[PBE+U] KCoGeO4 in Pna2_1: cell length a = 8.839 Å, cell length b = 9.487 Å, c = 5.490 Å
[optB88-vdW] Sn2CGe in Cm: volume per atom = 23.1 Å3/atom
[LDA] Sr2N in R-3m: N(E) within ~0.2 eV of E_F = 0.328 states/eV per atom, Fermi velocity averaged over the Fermi surface = 4.548 10⁵ m/s
[PET-OMat-S (machine-learned potential)] Pr2V2O7 in Fd-3m: longitudinal sound speed in the polycrystalline material = 6.815 km s⁻¹, transverse acoustic velocity v_T in polycrystalline form = 3.558 km s⁻¹, Debye temperature from elastic constants = 507.1 K
[PW91] Ni in Fm-3m, spins alternating (001) planes: calculated bandgap energy = 0.00 eV; vs expt.: Ni (Fm-3m): band gap 0 eV (a metal, no gap)
[PET-MAD-S 1.6 (machine-learned potential)] CaNi2P2 in I4/mmm, on the lattice of LaNi2P2 (remark: doubtful: it relaxed to a cell whose proportions differ from the given one's by over 8%; without LO-TO splitting): ω_max(Γ) = 304 1/cm
[GGA-PBE] TaW3O8 in Pmmm, -1.5% biaxial strain in the (100) plane: volume per atom = 11.2 Å3/atom
[HSE06@PBE] ZrSSe in P3m1, on the lattice of SnSSe: calculated direct gap E_g,dir = 2.269 eV
[rigid-ion Morse (force field)] Cu2ZnSiO4 in P-3m1 (remark: without LO-TO splitting): ω_max(Γ) = 1098 1/cm
[HSE06@PBE] HfZrSnSiO8 in Pmmm, +2.25% shear strain between [010] and [100]: calculated bandgap energy = 3.65 eV
[revPBE] delafossite CuTaN2 in R-3m: calculated direct gap E_g,dir = 0.858 eV
[PET-OMAD-S (machine-learned potential)] TaTe4 in P4/mcc: volume per atom = 28.8 Å3/atom; vs expt.: TaTe4 (P4cc): volume 28.89 Å³/atom (diffraction)
[GGA-PBE] Cu2S in Pn-3m (remark: doubtful): calculated bandgap energy = 1.61 eV; vs expt.: Cu2S (P21/c): band gap 1.2 eV (p-type)
[LDA] Ga4TeSeS2, free-standing 2D crystal, +4% biaxial strain in its plane (remark: doubtful): electron affinity = 4.82 eV
[GGA-PBE] Mn3Fe3Ge2 in P-6m2: N(E) within ~0.2 eV of E_F = 0.751 states/eV per atom, DOS spin polarization near E_F = 19.74 %, highest spin magnetic moment among all atomic sites = 1.880 μ_B
[GGA-PBE] SrCu2Ga in R-3m, -0.5% uniaxial strain along [0001]: N(E) within ~0.2 eV of E_F = 0.483 states/eV per atom, Fermi velocity averaged over the Fermi surface = 6.246 10⁵ m/s